Calculated properties

Calculations on a free-standing 2D crystal of HfSn3S8 (+2% biaxial strain in its plane) with DFT-PBE yield an ionization potential of 6.86 eV.
Calculations on ordered Ge0.25Si0.75 [#5] (-3% biaxial strain in the (001) plane) with DFT-PBEsol yield a lattice constant a of 7.531 Å, a lattice constant b of 6.522 Å, a lattice constant c of 7.835 Å, a density of 3.092 g/cm³, a mean distance to the nearest neighbour of 2.331 Å and a shortest distance from Ge to its first shell of neighbours of 2.353 Å.
Calculations on ordered W0.75Mo0.25Ge0.25Si1.75 [#8] (+2.4% biaxial strain in the (001) plane) with DFT-r2SCAN yield a longest distance from W to its first shell of neighbours of 2.710 Å and a strain normal to the (001) plane of -0.838 %.
With DFT-r2SCAN, we obtain for beta-Ge3N4 [#176] (-1.2% biaxial strain in the (0001) plane) a hole mass (harmonic mean over directions) of 1.855 m_e.
With DFT-PBEsol, we obtain for VWSi4 [#65] (-0.5% uniaxial strain along [100]) a density of states within about 0.2 eV of the Fermi level of 0.325 states/eV per atom, an energy relative to the unstrained cell of 0.472 meV/atom and a uniaxial stress, positive in tension of -2.230 GPa.
Calculations on KSrLaWO6 [#216] with DFT-PBE yield a computed band gap of 2.54 eV.
Calculations on GaB2N2P [#8] with DFT (LDA) yield a hole mass (harmonic mean over directions) of 1.373 m_e.
Calculations on MgGa2As2 [#166] with DFT-PBE (remark: without LO-TO splitting) yield a highest zone-center phonon of 257 cm-1.
Calculations on a free-standing 2D crystal of Mo3SnTe8 with PBE+D3(BJ) yield a lattice constant a of 3.503 Å, a lattice constant b of 6.259 Å, a mean distance to the nearest neighbour of 2.778 Å and a height between the outermost atoms of 11.30 Å.
As measured, MgAg (Pm-3m) has a volume of 17.64 Å³/atom (diffraction). Calculations on B2 MgAg [Pm-3m] with PET-MAD-S 1.6 (machine-learned potential) yield a volume of 18.0 Å³/atom.
Calculations on ZrTa6C7 [#166] (+1.5% biaxial strain in the (0001) plane) with DFT-PBEsol yield a lattice constant a of 3.207 Å, a lattice constant c of 53.65 Å, a density of 13.15 g/cm³, a mean distance to the nearest neighbour of 2.241 Å, a shortest distance from C to its first shell of neighbours of 2.233 Å and a longest distance from C to its first shell of neighbours of 2.314 Å.
Experiment gives MgF2 (P42/mnm) a density of 3.177 g/cm³ (tetragonal, single crystal, 298 K) and a = 4.623, c = 3.052 Å (tetragonal, 298 K). Calculations on sellaite (MgF2) with DFT-PBE yield a density of 3.058 g/cm³, a mean distance to the nearest neighbour of 2.010 Å, a lattice constant a of 4.684 Å, a lattice constant c of 3.084 Å and a shortest distance from Mg to another atom of 2.010 Å.
As measured, unstrained La2CuO4 (Cmce) has a density of 7.03 g/cm³ (single crystal, annealed in N2). As measured, unstrained La2CuO4 (tetragonal, I4/mmm) has a = 3.814, c = 13.15 Å (tetragonal approximation of orthorhombic structure). Calculations on T-La2CuO4 [I4/mmm] (+1% uniaxial strain along [001]) with DFT-r2SCAN yield a lattice constant a of 3.772 Å, a lattice constant c of 13.30 Å, a density of 7.114 g/cm³, a mean distance to the nearest neighbour of 2.146 Å, a shortest distance from La to its first shell of neighbours of 2.341 Å and a longest distance from La to its first shell of neighbours of 2.341 Å.
Calculations on a free-standing 2D crystal of ZnSiS3 with MACE-MPA-0 (machine-learned potential) yield a formation energy of -0.37 eV/atom.
With DFT-PBE, we obtain for PdNiGe [#31] a density of states within about 0.4 eV of the Fermi level of 0.386 states/eV per atom.
Calculations on ordered YTa0.5Nb0.5O4 [#3] (at 12 GPa) with DFT-r2SCAN yield a lattice constant a of 5.034 Å, a lattice constant b of 5.273 Å, a lattice constant c of 5.211 Å, a density of 6.991 g/cm³, a mean distance to the nearest neighbour of 1.953 Å and a shortest distance from Nb to its first shell of neighbours of 1.843 Å.
Calculations on Sc3In2AlN6 [#156] with B3LYP yield a computed band gap of 3.01 eV.
Calculations on Ti5VC4 [#164] with DFT-PBEsol yield a formation energy of -0.70 eV/atom.
Calculations on zinc-blende ZnS [#216] (+2% uniaxial strain along [111]) with Stillinger-Weber (force field) yield an energy relative to the unstrained cell of 1.532 meV/atom and a uniaxial stress, positive in tension of 1.071 GPa.
With SevenNet-l3i5 (machine-learned potential), we obtain for ZrIr3B2 [#191] (remark: without LO-TO splitting) a highest zone-center phonon of 593 cm-1.
With Stillinger-Weber (force field), we obtain for Cd3HgTe4 [Cm] a volume of 33.9 Å³/atom.
With DFT-PBEsol, we obtain for PdNi3Ge2Si2 [#6] (+1% uniaxial strain along [001]) a volume of 13.2 Å³/atom.
Calculations on ordered LaCl1.5I1.5 [#38] with MACE-MPA-0+D3(BJ) (machine-learned potential) yield a lowest optical phonon at the zone centre (negative if imaginary) of 48.78 cm⁻¹.
Calculations on V6AuSi [#200] with DFT (LDA) (remark: doubtful: it includes the strain energy of another functional's geometry) yield a formation energy of -0.25 eV/atom.